First-principles data

## ditantalum silicide in P-3m1
r2SCAN+SOC results
V/N: 17.5 Å³/atom

## scandium gold germanide ScAuGe in P63mc, uniaxially strained by +1% along [11-20]
HSE06 results
V/N: 18.7 Å³/atom
experiment: unstrained ScAuGe (P63mc): volume = 18.34 Å³/atom (diffraction)

## magnesium bismuth oxide MgBi2O6 in P42/mnm, uniaxially strained by +3% along [001]
AM05 results
V/N: 13.0 Å³/atom

## strontium magnesium silver silicide SrMgAg2Si2 in P-3m1
r²SCAN results
V/N: 20.8 Å³/atom